- L10 NiFe (P4/mmm), -1.2% biaxial strain in the (001) plane: GGA-PBEsol volume per atom 10.7 Å³ per atom; vs experiment: unstrained NiFe (P4/mmm): volume 11.49 Å³/atom (diffraction)
- AlInN2 (Pna21, orthorhombic), +2% uniaxial strain along [010]: GGA-PBE volume per atom 13.2 Å³ per atom
- 1T-PtSe2 (P-3m1): rev-vdW-DF2 volume per atom 21.1 Å³ per atom; vs experiment: volume 20.18 Å³/atom (diffraction)
- GaSSeTl (R3m, rhombohedral): AM05 volume per atom 22.4 Å³ per atom